DFT results

1. GeC (R-3m): RPBE harmonic average of the effective mass of holes over crystal directions 0.283 m₀
2. BiMg₆Sb₃ (Cm): PET-OMAD-S (machine-learned potential) average volume per atom 26.1 A^3/atom
3. Mg₂SrSb₂ (C2/m): GGA-PBE (remark: doubtful: the cell isn't fully relaxed) average volume per atom 31.4 A^3/atom [observed: Mg2SrSb2 (P-3m1): volume = 29.96 Å³/atom (diffraction)]
4. ZnK₄As₂ (R-3m), P = 1.5 GPa: r²SCAN relative volume change -7.279 %
5. zinc-blende ZnS: PBEsol+D3 calculated VBM–CBM gap 2.44 eV [observed: band gap = 3.68 eV (zinc blende, direct, bulk)]
6. B2 CsCl, P = 4.5 GPa: GGA-PBEsol calculated VBM–CBM gap 4.91 eV [observed: CsCl (Pm-3m) at ambient pressure: band gap = 8.1 eV]
7. C15 HfZn2 (Fd-3m), +1.6% biaxial strain in the (001) plane: GGA-PBEsol average volume per atom 16.1 A^3/atom [observed: unstrained HfZn2 (Fd-3m): volume = 16.34 Å³/atom (diffraction)]
8. rock-salt PbSe (Fm-3m), +1.2% uniaxial strain along [001]: GGA-PBEsol (remark: doubtful: the gap is so narrow that the bands may be inverted) harmonic average of the effective mass of holes over crystal directions 0.092 m₀ [observed: unstrained PbSe (Fm-3m): hole mass = 0.34 m_e (300 K)]
9. MgZnO2 (P4/mmm), +4.5% shear strain between [001] and [100]: AM05+U calculated VBM–CBM gap 2.42 eV [observed: Mg0.5Zn0.5O (alloy): band gap = 4.5 eV (film)]
10. CaF2 (Fm-3m), at 5 GPa: GGA-PBEsol (remark: without LO-TO splitting) top zone-centre optical mode 348 cm^-1 [observed: CaF2 (fluorite, Fm-3m) at ambient pressure: highest zone-centre phonon = 320 cm⁻¹ (Raman spectroscopy)]
11. Al₂BSb₃ (P3m1): BLYP average volume per atom 28.2 A^3/atom
12. delta-TiN, +0.8% [111] uniaxial strain: MEAM (force field) elastic strain energy 0.872 meV per atom, uniaxial stress (tension positive) 3.662 GPa
13. wurtzite InN (P6₃mc), P = 10 GPa: PBEsol+D3(BJ) (remark: doubtful: so small a gap may close between the k-points) calculated VBM–CBM gap 0.09 eV [observed: InN (wurtzite, P63mc) at ambient pressure: band gap = 0.7 eV (298 K, approximate)]
14. CsCl-type HgLi (Pm-3m): LAK density of states N(E) averaged over approximately E_F ± 0.2 eV 0.340 states/eV per atom, avg. Fermi velocity v_F 11.15 10⁵ m/s
15. TiNbN₂ (P4/nmm): PET-MAD-S 1.6 (machine-learned potential) E_form -1.58 eV/atom
16. CsCl-type YCu: PET-OMat-S (machine-learned potential) (remark: without LO-TO splitting) top zone-centre optical mode 141 cm^-1